Simulation summary

Crystal & Space group & Case & Theory & Remark & Theoretical band gap [eV] & measured \\
\hline
SnBi2Se4 & I-4m2 & - & HSE06 & - & 0.0 & - \\
TaO2F & P4/mmm & -3.6% uniaxial strain along [001] & HSE06@PBE & - & 3.3 & unstrained TaO2F (perovskite-type with empty A site, Pm-3m): band gap 4.1 eV (powder, diffuse reflectance) \\
BaSrTi2O6 (BST50) & Pm & at 6 GPa & GW (G₀W₀@PBE) & doubtful: the cell may not be fully relaxed & 3.4 & Ba0.5Sr0.5TiO3 (alloy, Pm-3m): optical gap 3.2 eV (film, spin-coated at 8000 rpm on Si, annealed at 850 C, Tauc plot from reflectance) \\
Na2V3S6Te & P-62m & +1.12% shear strain between [0001] and [1-100] & rev-vdW-DF2 & - & 0.0 & - \\
ScGe2SbTe5 & P3m1 & - & PBE & - & 0.4 & - \\
hexagonal lanthanum oxide & - & - & r2SCANh+D4 & - & 5.1 & band gap 5.4 eV (single crystal, optical absorption edge) \\
tetragonal potassium hexabromotellurate & - & - & r2SCAN & - & 2.4 & K2TeBr6 (P21/c): optical gap 2.17 eV (optical) \\
ZrSi2N4 & R3m & - & PBEsol & - & 2.1 & - \\
fluorite magnesium fluoride & Fm-3m & -1% uniaxial strain along [110] & GW (G₀W₀@PBE) & - & 10.1 & unstrained MgF2 (P42/mnm): band gap 12.4 eV (reflectance) \\
BaMnGe & P4/nmm & -0.8% biaxial strain in the (001) plane & PBE & - & 0.0 & - \\
WMoS2Se2 & P-6m2 & -0.75% uniaxial strain along [1-100] & PBE0 & - & 2.1 & WMoS2Se2 (alloy, P63/mmc): optical gap 1.74 eV (nanostructure, UV-Vis absorbance) \\
sphalerite-type cadmium selenide & - & - & HSE06@PBE & - & 1.4 & band gap 1.67 eV (zincblende) \\
BaBiO2Cl & Cmcm & on the lattice of PbBiO2Cl & PBE & - & 3.5 & unstrained BaBiO2Cl (Cmcm): band gap 3.71 eV (powder, UV-vis diffuse reflectance) \\
TiHfO4 & Cmmm & - & HSE06 & - & 3.6 & TiHfO4 (orthorhombic, Pbcn): optical gap 3.42 eV (film, as deposited, indirect allowed transition, XPS Hf:Ti 0.48:0.52, optical absorption) \\
Mg2Pb3Se5 & I4/mmm & - & HSE03 & - & 1.0 & - \\
MnSnS2 & C2/m & - & PBE & - & 0.2 & - \\
PbVNSb & P3m1 & - & LAK & - & 0.0 & - \\
RbLuF4 & R-3m & - & PBE0@PBE & - & 10.1 & - \\
Y2O3 (yttrium oxide) & R-3c & - & PBEsol & - & 4.4 & Y2O3 (cubic, Ia-3): band gap 5.6 eV \\
GeSiO4 & Imm2 & at 5 GPa & HSE06@PBE & - & 6.2 & - \\
C7Si5 & P3m1 & - & SCAN & - & 0.0 & - \\
cubic zirconia & Fm-3m & - & PBE & - & 3.3 & band gap 5.8 eV (cubic fluorite, indirect) \\
spinel MnIn2O4 & - & -1.5% biaxial strain in the (001) plane & HSE06 & - & 2.1 & - \\
AlB2N2P & P3m1 & - & HSE06 & - & 0.8 & - \\
GaIn3O6 & Cm & - & LDA & - & 0.8 & - \\
Tl2SnSe3 & P-1 & on the lattice of K2SnSe3 & PBE & - & 1.0 & unstrained Tl2SnSe3 (Pnma): band gap 1.3 eV \\
SnSiO4 & C2 & -1.5% biaxial strain in the (100) plane & HSE06@PBE & - & 4.2 & - \\
alpha-TiO & C2/m & +2% biaxial strain in the (001) plane, other dimensions held & LDA & - & 0.0 & - \\
SnGeSSe & Pmc2_1 & - & LDA & - & 0.3 & - \\
Fe3Co10Pt & P3m1 & +2% biaxial strain in the (0001) plane, other dimensions held & PBEsol & - & 0.0 & - \\
defect chalcopyrite mercury gallium telluride & I-4 & - & HSE06@PBE & - & 1.4 & - \\
GeSb2Te4 (GST124) & - & 2D form, +4% uniaxial strain along a shortest lattice vector, other dimensions held & LDA & doubtful: the gap is so narrow that the bands may be crossed or inverted & 0.0 & - \\